First-principles data

We ran r2SCAN+rVV10 on In₃AsSe₃ (R3m) and found that its volume per atom is 27.6 Å^3/atom. When NaNb2O4(AsO4) (P21/c) is calculated with r2SCAN meta-GGA, the volume per atom is 13.0 Å^3/atom. When scheelite-type strontium molybdate(VI) is calculated with HSE06 hybrid DFT, the volume per atom is 14.8 Å^3/atom. Experiment gives it a volume of 14.59 Å³/atom (diffraction). When Fe3B4 (Immm) is calculated with r2SCAN meta-GGA, the volume per atom is 7.7 Å^3/atom. We ran optB86b-vdW on In₂Pd₂Mg (P3̄m1) and found that its volume per atom is 19.4 Å^3/atom. We ran HSE06+D3 on GaBe₂AgTe₄ (I4̄2m) and found that its volume per atom is 25.0 Å^3/atom. We ran r2SCAN meta-GGA on VAl (Cmmm) and found that its volume per atom is 14.5 Å^3/atom. When Zn₂Ag₁₀La (C2/m) is calculated with r2SCAN meta-GGA, the volume per atom is 18.5 Å^3/atom. We ran r2SCAN meta-GGA on wolframite-type scandium orthoniobate (P2/c) and found that its volume per atom is 11.6 Å^3/atom. When VTiB₂ (Amm2) is calculated with r2SCAN meta-GGA, the volume per atom is 9.7 Å^3/atom. When Sr2NdBiO6 (P21/c) is calculated with HSE06 hybrid DFT, the volume per atom is 15.5 Å^3/atom. In the lab, it shows a volume of 15.40 Å³/atom (diffraction). We ran r2SCAN+rVV10 on Li2Pd2Si (I4/mmm) and found that its volume per atom is 13.9 Å^3/atom. We ran r2SCAN+U on TiNaF₄ (Pbcn) and found that its volume per atom is 13.2 Å^3/atom. When TiNaF4 (Pbcn) is measured, the volume is 13.21 Å³/atom (diffraction). We ran r2SCAN+U on CoBa₂O₄ (P2₁/c) and found that its volume per atom is 17.0 Å^3/atom. Measurements on it find a volume of 16.64 Å³/atom (293 K, diffraction). We ran r2SCANh on Zn₂HgMgS₄ (I4̄2m) and found that its volume per atom is 21.7 Å^3/atom. When Ga₂Ag₃Ca (Cmmm) is calculated with r2SCAN meta-GGA, the volume per atom is 19.5 Å^3/atom. When Ag3AuTe2 (I4132) is calculated with r2SCAN0, the volume per atom is 24.1 Å^3/atom. In the lab, it shows a volume of 23.37 Å³/atom (diffraction). When Nb₆Mg₃O₁₁ (P3̄m1) is calculated with r2SCAN+rVV10, the volume per atom is 11.8 Å^3/atom. In experiments on Nb6Mg3O11 (P-3m1), the volume is 11.80 Å³/atom (diffraction). We ran r2SCAN meta-GGA on Zr₃O₂ (R3̄c) and found that its volume per atom is 14.4 Å^3/atom. We ran r2SCAN+rVV10 on calcium cyanate (Cc) and found that its volume per atom is 10.8 Å^3/atom. We ran r2SCAN meta-GGA on SnCa₆O₈ (Fm3̄m) and found that its volume per atom is 14.4 Å^3/atom. We ran r2SCAN meta-GGA on Zr₂HfN (C222₁) and found that its volume per atom is 18.0 Å^3/atom. When ErHSe (P-6m2) is calculated with r2SCAN+rVV10, the volume per atom is 15.8 Å^3/atom. We ran optB88-vdW on GeSe2 (P-3m1) and found that its volume per atom is 23.5 Å^3/atom. We ran r2SCAN meta-GGA on Ta₃Ba₂RbO₁₀ (P4/mmm) and found that its volume per atom is 15.4 Å^3/atom. We ran r2SCAN meta-GGA on ZrBa₆O₈ (Fm3̄m) and found that its volume per atom is 20.9 Å^3/atom. When CoFe₁₄Si (Cmmm) is calculated with r2SCAN meta-GGA, the volume per atom is 11.6 Å^3/atom. When SnB₄S₇ (Pmn2₁) is calculated with r2SCAN+rVV10, the volume per atom is 16.0 Å^3/atom. When BiYO₄ (P2/c) is calculated with r2SCAN meta-GGA, the volume per atom is 13.2 Å^3/atom. We ran r2SCAN+rVV10 on AcSeBr (P21/c) and found that its volume per atom is 35.5 Å^3/atom. We ran r2SCAN meta-GGA on Th₂N₂Se (P3̄m1) and found that its volume per atom is 20.3 Å^3/atom. When TaDyCa₂O₆ (P2₁/c) is calculated with r2SCANh, the volume per atom is 13.0 Å^3/atom.